First-principles data

formula; symmetry; case; experiment; method; remark; result
iron(II) telluride; -; two-dimensional crystal; -; DFT-PBE; -; "lattice constant a 3.619 Å; mean distance to the nearest neighbour 2.570 Å; height between the outermost atoms 3.680 Å"
SnGeTe2; Cm, monoclinic; -; -; PET-OMat-S (machine-learned potential); -; volume 30.8 Å³/atom
intermetallic Y3Al2; P42/mnm, tetragonal; +2.4% uniaxial strain along [001]; -; DFT-PBE; -; "density of states within about 0.4 eV of the Fermi level 1.185 states/eV per atom; energy relative to the unstrained cell 2.799 meV/atom; uniaxial stress, positive in tension 1.443 GPa"
InGa2AlO6; Cm; +1.5% biaxial strain in the (100) plane; -; SevenNet-l3i5 (machine-learned potential); -; "energy relative to the unstrained cell 3.832 meV/atom; mean in-plane stress, positive in tension 3.495 GPa"
LaTaO4; P-4m2; -; -; DFT-PBEsol; -; calculated smallest direct gap 2.548 eV
zinc-blende beryllium oxide; -; -1.6% biaxial strain in the (111) plane; -; DFT-PBE; -; "energy relative to the unstrained cell 6.552 meV/atom; mean in-plane stress, positive in tension -9.212 GPa"
Pb2OFCl; Cmme; -; -; DFT-PBEsol; doubtful: it includes the strain energy of another functional's geometry; formation energy -1.59 eV/atom
SiGe; Imm2; +1.6% uniaxial strain along [100]; -; GFN1-xTB (tight binding); -; "energy relative to the unstrained cell 1.897 meV/atom; uniaxial stress, positive in tension 1.614 GPa"
3R-silver indium oxide; -; -; highest zone-centre phonon 614 cm⁻¹ (3-layer polytype, powder, Raman); DFT (r2SCAN); without LO-TO splitting; highest zone-center phonon frequency 610 cm-1
β-tin nitride; -; -; -; DFT (LDA); -; formation energy -0.01 eV/atom
In2Ga3AlSb6 (indium gallium aluminum antimonide); P3m1, trigonal; -; -; SevenNet-l3i5 (machine-learned potential); -; volume 32.2 Å³/atom
hexagonal cadmium sulphide; -; +1.5% biaxial strain in the (0001) plane, other dimensions held; "unstrained CdS (P63mc): electronic permittivity 5.32; unstrained CdS (greenockite, P63mc): refractive index 2.506 (at 589 nm, anisotropic crystal)"; DFT-PBEsol; doubtful; "mean electronic relative permittivity 6.518; long-wavelength refractive index (mean over directions) 2.553"